InGaScAlS6 in R3 / SevenNet-0 (machine-learned potential) / GH: 24.88 GPa / aggregate Young's modulus Y (VRH): 67.36 GPa / C11: 119.8 GPa / C12: 69.50 GPa / C13: 51.23 GPa / C33: 111.6 GPa
Ga6InSb7 in R3m / PET-MAD-S 1.6 (machine-learned potential) / GH: 26.70 GPa / aggregate Young's modulus Y (VRH): 67.29 GPa / C11: 86.53 GPa / C12: 28.43 GPa / C13: 23.69 GPa / C33: 95.71 GPa
ruthenium cobalt nickel silicide (Ru2CoNiSi8) in P2/m / PET-OMat-S (machine-learned potential) / GH: 34.17 GPa / aggregate Young's modulus Y (VRH): 95.57 GPa / Hill-averaged Poisson ratio: 0.398 / longitudinal wave velocity of the polycrystalline aggregate: 6.172 km s⁻¹ / transverse acoustic velocity vT in polycrystalline form: 2.536 km s⁻¹ / Debye temperature from elastic constants: 353.1 K
YPtBi intermetallic in F-43m / DFT (r2SCAN) / GH: 45.78 GPa / aggregate Young's modulus Y (VRH): 118.6 GPa / C11: 157.1 GPa / C12: 66.44 GPa / C44: 46.10 GPa / Hill-averaged Poisson ratio: 0.295
CoNi2Fe in I-4m2 / EAM (force field) / GH: 63.11 GPa / aggregate Young's modulus Y (VRH): 167.4 GPa / C11: 199.2 GPa / C12: 137.6 GPa / C13: 144.6 GPa / C33: 190.6 GPa
CoIrGeSi in Pmm2 / PET-OMat-S (machine-learned potential) / GH: 73.18 GPa / aggregate Young's modulus Y (VRH): 193.7 GPa / Hill-averaged Poisson ratio: 0.324 / longitudinal wave velocity of the polycrystalline aggregate: 5.073 km s⁻¹ / transverse acoustic velocity vT in polycrystalline form: 2.591 km s⁻¹ / Debye temperature from elastic constants: 363.9 K
B2 CoAl / PET-OMat-S (machine-learned potential) / GH: 101.8 GPa / aggregate Young's modulus Y (VRH): 256.0 GPa; vs expt.: Young's modulus 294 GPa (B2)
CsCl-type HfCo / DFT (PBE) / GH: 61.64 GPa / C11: 235.4 GPa / C12: 104.8 GPa / C44: 59.31 GPa / highest spin moment of any atom: 0.923 μB / Hill-averaged Poisson ratio: 0.318
Be2ScN2Cl in P-6m2 / SevenNet-l3i5+D3(BJ) (machine-learned potential) / GH: 78.30 GPa / aggregate Young's modulus Y (VRH): 204.4 GPa / C11: 287.0 GPa / C12: 119.8 GPa / C13: 76.68 GPa / C33: 470.5 GPa
GeSi14C in P3m1 / PET-OMat-S (machine-learned potential) / GH: 57.12 GPa / aggregate Young's modulus Y (VRH): 140.8 GPa / C11: 161.4 GPa / C12: 52.23 GPa / C13: 38.56 GPa / C33: 210.8 GPa
zinc-blende GaAs in F-43m / optB88-vdW / GH: 37.56 GPa / aggregate Young's modulus Y (VRH): 92.86 GPa / C11: 93.65 GPa / C12: 41.19 GPa / C44: 47.77 GPa / Hill-averaged Poisson ratio: 0.236; vs expt.: shear modulus 46.6 GPa, Young's modulus 124 GPa, C11 118 GPa (cubic, single crystal, 298 K), C12 53.84 GPa (single crystal, 298 K), C44 60.4 GPa, Poisson's ratio 0.24
Nb2AlN3 in C2/m / PET-MAD-S 1.6 (machine-learned potential) / GH: 145.1 GPa / aggregate Young's modulus Y (VRH): 368.9 GPa / Hill-averaged Poisson ratio: 0.271 / longitudinal wave velocity of the polycrystalline aggregate: 8.082 km s⁻¹ / transverse acoustic velocity vT in polycrystalline form: 4.527 km s⁻¹ / Debye temperature from elastic constants: 697.2 K
In2GeSiO7 in Cm / SevenNet-l3i5 (machine-learned potential) / GH: 50.49 GPa / aggregate Young's modulus Y (VRH): 134.4 GPa / Hill-averaged Poisson ratio: 0.331 / longitudinal wave velocity of the polycrystalline aggregate: 6.213 km s⁻¹ / transverse acoustic velocity vT in polycrystalline form: 3.124 km s⁻¹ / Debye temperature from elastic constants: 444.7 K
ScIn7N8 in C2/m / PET-OMat-S (machine-learned potential) / GH: 90.54 GPa / aggregate Young's modulus Y (VRH): 226.9 GPa / Hill-averaged Poisson ratio: 0.253 / longitudinal wave velocity of the polycrystalline aggregate: 5.949 km s⁻¹ / transverse acoustic velocity vT in polycrystalline form: 3.420 km s⁻¹ / Debye temperature from elastic constants: 482.4 K
Na6SbBi in P-6m2, on the lattice of Na6AsBi / SevenNet-0 (machine-learned potential) / GH: 7.93 GPa / aggregate Young's modulus Y (VRH): 21.19 GPa / C11: 33.82 GPa / C12: 19.75 GPa / C13: 12.22 GPa / C33: 39.04 GPa
rock-salt ZrC in Fm-3m / SevenNet-l3i5 (machine-learned potential) / GH: 149.8 GPa / aggregate Young's modulus Y (VRH): 367.5 GPa / C11: 457.8 GPa / C12: 106.8 GPa / C44: 134.8 GPa / Hill-averaged Poisson ratio: 0.226; vs expt.: shear modulus 172 GPa (single crystal, 298 K), Young's modulus 406.7 GPa (cubic, ceramic, ASTM E1876 dynamic Young's modulus measurement), C11 472 GPa (cubic, single crystal, 298 K), C12 98.7 GPa (rock salt, single crystal), C44 160 GPa (roughly, at room temperature, from phonon dispersion curves), Poisson's ratio 0.19 (298 K)
Fe4Pd2AlBi intermetallic in R3m / PET-OMat-S (machine-learned potential) / GH: 33.23 GPa / aggregate Young's modulus Y (VRH): 90.55 GPa / Hill-averaged Poisson ratio: 0.362 / longitudinal wave velocity of the polycrystalline aggregate: 4.066 km s⁻¹ / transverse acoustic velocity vT in polycrystalline form: 1.889 km s⁻¹ / Debye temperature from elastic constants: 256.9 K
Mg3ZnO4 in Cmmm / SevenNet-l3i5 (machine-learned potential) / GH: 83.33 GPa / aggregate Young's modulus Y (VRH): 211.3 GPa / E − E(R-3m): -2.87 meV atom⁻¹ / Hill-averaged Poisson ratio: 0.268 / longitudinal wave velocity of the polycrystalline aggregate: 7.832 km s⁻¹ / transverse acoustic velocity vT in polycrystalline form: 4.408 km s⁻¹
TiNb in Cmmm / MACE-MPA-0 (machine-learned potential) / GH: 14.93 GPa / aggregate Young's modulus Y (VRH): 42.94 GPa / E − E(Pmmn): -65.95 meV atom⁻¹ / Hill-averaged Poisson ratio: 0.438 / longitudinal wave velocity of the polycrystalline aggregate: 4.502 km s⁻¹ / transverse acoustic velocity vT in polycrystalline form: 1.499 km s⁻¹; vs expt.: Ti0.5Nb0.5 (alloy, Im-3m): Young's modulus 85 GPa (polycrystal, annealed 800 °C and water quenched)
HfSi4C5 in R3m / GFN1-xTB (tight binding) / GH: 44.30 GPa / aggregate Young's modulus Y (VRH): 122.3 GPa / C11: 330.5 GPa / C12: 106.1 GPa / C13: 79.83 GPa
TaW3N4 in P-3m1 / PET-OMat-S (machine-learned potential) / GH: 205.7 GPa / aggregate Young's modulus Y (VRH): 516.9 GPa / C11: 627.6 GPa / C12: 272.0 GPa / C13: 170.5 GPa / C33: 698.5 GPa
VMo4Si10 in I4/mmm / PET-OMAD-S (machine-learned potential) / GH: 155.7 GPa / aggregate Young's modulus Y (VRH): 369.4 GPa / C11: 353.6 GPa / C12: 119.0 GPa / C13: 91.17 GPa / C33: 461.6 GPa
Ti2TaWCo8 in R3m / EAM (force field) / GH: 72.57 GPa / aggregate Young's modulus Y (VRH): 192.4 GPa / C11: 287.3 GPa / C12: 135.6 GPa / C13: 128.5 GPa / C33: 298.4 GPa
ordered NaTa0.5Nb0.5O3 in R-3 / MACE-MPA-0 (machine-learned potential) / GH: 52.53 GPa / aggregate Young's modulus Y (VRH): 139.3 GPa / C11: 252.2 GPa / C12: 68.04 GPa / C13: 81.52 GPa / C33: 236.2 GPa
Zn7SSe6 in Imm2 / PET-OMAD-S (machine-learned potential) / GH: 28.96 GPa / aggregate Young's modulus Y (VRH): 75.48 GPa / Hill-averaged Poisson ratio: 0.303 / longitudinal wave velocity of the polycrystalline aggregate: 4.433 km s⁻¹ / transverse acoustic velocity vT in polycrystalline form: 2.355 km s⁻¹ / Debye temperature from elastic constants: 280.1 K
HfTa2Nb2C5 in Cm / PET-OMAD-S (machine-learned potential) / GH: 151.4 GPa / aggregate Young's modulus Y (VRH): 384.7 GPa
cadmium nickel sulfide (Cd3NiS4) in Amm2 / PET-OMat-S (machine-learned potential) / GH: 16.27 GPa / aggregate Young's modulus Y (VRH): 44.33 GPa / Hill-averaged Poisson ratio: 0.362 / longitudinal wave velocity of the polycrystalline aggregate: 4.036 km s⁻¹ / transverse acoustic velocity vT in polycrystalline form: 1.877 km s⁻¹ / Debye temperature from elastic constants: 219.5 K
monoclinic NiP2 / DFT (PBE) / GH: 68.23 GPa / aggregate Young's modulus Y (VRH): 169.0 GPa / Hill-averaged Poisson ratio: 0.238 / longitudinal wave velocity of the polycrystalline aggregate: 6.670 km s⁻¹ / transverse acoustic velocity vT in polycrystalline form: 3.910 km s⁻¹
indium gallium antimonide (InGa2Sb3) in Imm2 / DFT-LDA (remark: doubtful) / GH: 26.76 GPa / aggregate Young's modulus Y (VRH): 68.57 GPa / Hill-averaged Poisson ratio: 0.281 / empirically estimated Vickers hardness: 4.041 GPa / longitudinal wave velocity of the polycrystalline aggregate: 3.900 km s⁻¹ / transverse acoustic velocity vT in polycrystalline form: 2.152 km s⁻¹
titanium tantalum nitride (TiTaN2) in R-3m / MACE-MPA-0 (machine-learned potential) / GH: 100.9 GPa / aggregate Young's modulus Y (VRH): 269.1 GPa / C11: 412.9 GPa / C12: 177.8 GPa / C13: 229.0 GPa / C33: 333.2 GPa
nickel oxide (Ni3O4) in Fd-3m / PET-OMAD-S (machine-learned potential) / GH: 24.72 GPa / aggregate Young's modulus Y (VRH): 71.48 GPa / C11: 239.2 GPa / C12: 211.8 GPa / C44: 36.68 GPa
MnFe2Ni3 intermetallic in C2/m / MACE-MPA-0 (machine-learned potential) / GH: 81.13 GPa / aggregate Young's modulus Y (VRH): 206.4 GPa / Hill-averaged Poisson ratio: 0.272 / longitudinal wave velocity of the polycrystalline aggregate: 5.592 km s⁻¹ / transverse acoustic velocity vT in polycrystalline form: 3.128 km s⁻¹ / Debye temperature from elastic constants: 460.1 K